{"compound": "L12 PdCu3", "space_group": "Pm-3m", "method": "r²SCAN", "volume per atom [Å^3/atom]": 12.4, "observed": "volume = 12.56 Å³/atom (diffraction)"}
{"compound": "hexagonal PbTaSe2", "space_group": "P-6m2, hexagonal", "method": "SCAN", "volume per atom [Å^3/atom]": 24.2, "observed": "volume = 23.96 Å³/atom (diffraction)"}
{"compound": "tetragonal SrMoO4", "method": "LDA", "volume per atom [Å^3/atom]": 13.7, "observed": "volume = 14.55 Å³/atom (diffraction)"}
{"compound": "hercynite (FeAl2O4)", "method": "BLYP", "volume per atom [Å^3/atom]": 10.1, "observed": "volume = 9.69 Å³/atom (diffraction)"}